DFT results

| Formula | Space group | Case | Theory | Remark | Result | observed |
|---|---|---|---|---|---|---|
| La2RhPtP2 | P-6m2 | (11-20) surface, 6.2 Å film | r²SCAN+D3(BJ) | - | density of states within about 0.2 eV of the Fermi level 0.701 states/eV per atom | - |
| MoZr₂Si₂ | P4/mbm | - | r2SCAN | - | volume 17 Å³/atom | - |
| V₂Y₂O₇ (1 1 0) | C2/m | d_slab = 10.7 Å | r²SCAN+D3(BJ) | - | ionization energy 3.2 eV | - |
| AlPdMg₂ (0001) | P6₃/mmc | d_slab = 17.2 Å | r²SCAN+SOC | doubtful: it includes the strain energy of another functional's geometry | surface energy 0.8 J/m2 | - |
| MoZrS₂Te₂ | P3m1 | neutral S vacancy (V_{S}) (next to 3 Zr), 24-atom supercell | r²SCAN+rVV10 | - | density of states within about 0.4 eV of the Fermi level 0.345 states/eV per atom | - |
| Cu₈Pd (1 0 0) | I4/mmm | d_slab = 15.3 Å | HISS | - | calculated band gap 0.0 eV | - |
| Ta2PtAl3 | R-3m | neutral Ta vacancy, 24-atom cell | HSE06 | - | density of states within about 0.4 eV of the Fermi level 0.344 states/eV per atom | - |
| AuKS₃ (0 0 1) | C2/c | d_slab = 13.8 Å | PBEsol | - | electron affinity 3.2 eV | - |
| GaZn₂PN₄ | Pmn2₁ | - | DD-r²SCANH+SOC | - | calculated band gap 4.2 eV | - |
| scandium orthovanadate | Cmcm | Nb substituting for vanadium (Nb_{V}), 1/6 substitution | GW (G0W0@PBEsol) | - | calculated widest gap near the Fermi level 5.481 eV; calculated gap between filled and empty levels 5.481 eV | undoped ScVO4 (I41/amd): optical gap 3.49 eV (77 K, lowest band of the luminescence excitation spectrum) |
| Sn₂SrCs₂Se₄ | C2/m | - | r²SCAN+D3(BJ)-ATM | - | hole mass (harmonic mean over directions) 0.607 m_e | - |
| Pt₂HfScLa | F222 | - | optB88-vdW | - | density of states within about 0.4 eV of the Fermi level 0.862 states/eV per atom | - |
| Ta₂TiCr₂C₅ | R3m | - | r2SCAN | not the ground state | density of states within about 0.4 eV of the Fermi level 0.311 states/eV per atom; spin polarisation near the Fermi level 30.79 %; largest spin moment on one atom 2.266 μB | - |
| Ag₃Au₄Pd (1 0 0) | I4/mmm | d_slab = 6.1 Å | vdW-DF-cx | - | work function 4.8 eV | - |
| PtLa (1 1 0) | Fm3̄m | d_slab = 4.2 Å | sX-LDA | - | density of states within about 0.2 eV of the Fermi level 0.790 states/eV per atom | - |
| NbHf₃CN₂ (1 0 0) | Imm2 | d_slab = 11.1 Å | HSE06 | - | calculated band gap 0.0 eV | - |
| Ruddlesden-Popper ZrBa₂O₄ (1 0 0) | - | d_slab = 4.2 Å | WC | doubtful: it includes the strain energy of another functional's geometry | surface energy 0.8 J/m2 | - |
| GaIn₄Hf₂ | P4/mbm | neutral Ga vacancy (V_{Ga}), supercell size: 28 atoms, reference: pure elements | PET-MAD-S 1.6 (machine-learned potential) | - | defect formation energy 2.2 eV | - |
| Ti₆CSb₂ | P6̄2m | Si substituting for C (Si_{C}), 1/6 substitution | LDA | - | density of states within about 0.4 eV of the Fermi level 0.911 states/eV per atom | - |
| PdIrGe₂ (1 0 0) | Pmn2₁ | d_slab = 3.6 Å | HISS+SOC | - | calculated band gap 0.0 eV | - |
| ZrAg4 | - | (001) film, about 14 Å thick ({110} on the underlying cubic axes) | PBEsol | - | density of states within about 0.2 eV of the Fermi level 0.467 states/eV per atom | - |
| Au₂Ta₃ | I4/mmm | - | r²SCAN+SOC | - | density of states within about 0.4 eV of the Fermi level 0.570 states/eV per atom | - |
| Cs2GeCl5Br | I4mm | (100) surface, 11.0 Å film | r2SCAN | - | ionization energy 7.0 eV | - |
| antiperovskite AlLa₃N | - | Ge substituting for Al (Ge_{Al}), 1/8 substitution | PBEsol | - | density of states within about 0.4 eV of the Fermi level 0.578 states/eV per atom | - |